{"formula": "Al1 Ga1 N1 P1", "sg": "Pmm2", "case": "+1.5% uniaxial strain along [100]", "xc": "PBEsol", "calculated electronic band gap [eV]": 0.00}
{"formula": "MoZrTe4", "sg": "P-6m2", "xc": "rev-vdW-DF2", "density of states N(E) averaged over approximately E_F ± 0.2 eV [states/eV per atom]": 0.347}
{"formula": "C2 N3 Nb2 W3", "sg": "Pm", "case": "+2% biaxial strain in the (010) plane", "xc": "LDA", "density of states N(E) averaged over approximately E_F ± 0.2 eV [states/eV per atom]": 0.168, "average of the two in-plane principal stresses (tension taken as positive) [GPa]": 15.71}
{"formula": "Ge1 In8 O16 Si1", "sg": "P-1", "case": "at 4 GPa", "xc": "HSE06@PBE", "calculated electronic band gap [eV]": 2.81}
{"formula": "Br2 Cl1 Cs1 Pb1", "sg": "P4/mmm", "xc": "r2SCAN", "harmonic mean of the directional hole effective masses [m_e]": 0.189}
{"formula": "Al1 Lu1 O3", "sg": "R3c", "case": "+1.6% biaxial strain in the (0001) plane", "xc": "PBEsol", "harmonic mean of the directional hole effective masses [m_e]": 0.868, "strain-induced change in total energy [meV atom⁻¹]": 7.208, "average of the two in-plane principal stresses (tension taken as positive) [GPa]": 7.416}
{"formula": "Re1 S4 Sn1", "sg": "P3m1", "xc": "PBEsol", "calculated electronic band gap [eV]": 0.00}
{"formula": "Mo2 Se1 Te3", "sg": "P3m1", "case": "+1.5% biaxial strain in the (0001) plane", "xc": "HSE06", "calculated minimum direct band gap [eV]": 1.072}
{"formula": "Hf1 Li2 Pb1 Se4", "sg": "Pmm2", "xc": "PBEsol", "cell volume per atom [Å3/atom]": 22.9}
{"formula": "wurtzite AlAs", "sg": "P63mc", "case": "+3% biaxial strain in the (0001) plane", "expt.": "unstrained AlAs (F-43m): electronic permittivity = 8.5", "xc": "LDA", "remark": "doubtful", "mean clamped-ion dielectric constant": 9.772}
{"formula": "B1 In1 N2", "sg": "R3", "xc": "r2SCAN+D3(BJ)", "cell volume per atom [Å3/atom]": 12.2}
{"formula": "Co6 Nb7", "sg": "R-3m", "case": "+0.5% uniaxial strain along [0001]", "xc": "PBEsol", "calculated electronic band gap [eV]": 0.00}
{"formula": "N1 Na1 S2", "sg": "Imm2", "xc": "PBE", "cell volume per atom [Å3/atom]": 25.2}
{"formula": "Fe2 Mn1 Ni9", "sg": "Cmmm", "case": "-0.8% biaxial strain in the (001) plane", "xc": "MEAM (force field)", "strain-induced change in total energy [meV atom⁻¹]": 1.148, "average of the two in-plane principal stresses (tension taken as positive) [GPa]": -2.063}
{"formula": "Cd2 Hg1 S4 Zn1", "sg": "P3m1", "case": "P3m1 order with 30% unlike pairs", "xc": "Stillinger-Weber (force field)", "elastic stiffness constant C44 [GPa]": 30.53, "maximum phonon frequency at Γ (simulation cell) [cm-1]": 441.4, "total energy minus that of the P3m1 configuration in which 20% of pairs are unlike [meV atom⁻¹]": 0.942}
{"formula": "TbZn2Ga", "sg": "Fm-3m", "xc": "PBEsol", "cell volume per atom [Å3/atom]": 17.6}
{"formula": "Cs1 F10 Fe3", "sg": "Pma2", "xc": "PBE+U", "lattice constant a [Å]": 7.863, "cell length b [Å]": 6.788, "length of lattice vector c [Å]": 7.356}
{"formula": "Ba4 Cr3 O12 Sn1", "sg": "C2/m", "xc": "r2SCAN", "highest spin magnetic moment among all atomic sites [μ_B]": 2.170}
{"formula": "Hf1 In1", "sg": "Pm-3m", "xc": "PBEsol", "density of states N(E) averaged over approximately E_F ± 0.2 eV [states/eV per atom]": 1.258, "Fermi velocity averaged over the Fermi surface [10⁵ m/s]": 3.782}
{"formula": "B2 NiZn", "expt.": "volume = 12.30 Å³/atom (diffraction)", "xc": "PBEsol", "cell volume per atom [Å3/atom]": 11.4}
{"formula": "ScAlO3 perovskite", "case": "+1.5% biaxial strain in the (010) plane, other dimensions held", "xc": "PBEsol", "average nearest-neighbor distance ⟨d_NN⟩ [Å]": 1.944, "smallest first-neighbour distance of oxygen [Å]": 1.906, "longest O bond length in the first coordination shell [Å]": 2.342}
{"formula": "CaCdGe", "sg": "P-62m", "xc": "LDA", "formation energy from the elements [eV atom⁻¹]": -0.58}
{"formula": "Bi2 Ga1 In1", "sg": "P3m1", "xc": "r2SCAN", "density of states N(E) averaged over approximately E_F ± 0.2 eV [states/eV per atom]": 0.062}
{"formula": "S3 W1", "sg": "Pm-3m", "xc": "LDA", "density of states N(E) averaged over approximately E_F ± 0.2 eV [states/eV per atom]": 0.655, "Fermi velocity averaged over the Fermi surface [10⁵ m/s]": 5.227}
{"formula": "As1 In2 P1", "sg": "P-4m2", "case": "+1% uniaxial strain along [001]", "xc": "PBEsol", "remark": "without LO-TO splitting", "highest Γ-point phonon frequency [cm-1]": 294}
{"formula": "cubic GeTe", "expt.": "volume = 27.27 Å³/atom (diffraction)", "xc": "rev-vdW-DF2", "cell volume per atom [Å3/atom]": 26.8}
{"formula": "Mo1 P1", "sg": "P6_3/mmc", "xc": "PBEsol", "density of states at the Fermi energy [states/eV per atom]": 0.436, "Fermi velocity averaged over the Fermi surface [10⁵ m/s]": 5.987}
{"formula": "Al1 As4 In2 Sb1", "sg": "P3m1", "xc": "PET-OMat-S (machine-learned potential)", "frequency of the lowest Γ-point optical mode (negative values denote imaginary frequencies) [cm-1]": 31.59}
{"formula": "Li1 O3 Ta1", "sg": "Cmcm", "expt.": "Li1 O3 Ta1 (R3c): static permittivity = 45 (single crystal)", "xc": "PBEsol", "static relative permittivity": 8.4}
{"formula": "Mg1 O7 Zn6", "sg": "C2/m", "case": "+1.2% uniaxial strain along [010]", "xc": "rigid-ion Morse (force field)", "strain-induced change in total energy [meV atom⁻¹]": 1.135, "uniaxial stress (tension positive) [GPa]": 3.303}
{"formula": "Co1 Mn2 Ni12 Pd1", "sg": "I4/mmm", "xc": "PBEsol", "cell volume per atom [Å3/atom]": 10.9}
{"formula": "Mo1 O3", "sg": "Cmcm", "case": "-2.4% biaxial strain in the (010) plane", "expt.": "Mo1 O3 (orthorhombic alpha-Mo1 O3, Pnma): smallest direct gap = 3.2 eV (nanostructure, diffuse reflectance spectroscopy)", "xc": "rev-vdW-DF2", "remark": "doubtful: the gap is so narrow that the bands may be crossed or inverted", "calculated minimum direct band gap [eV]": 0.947}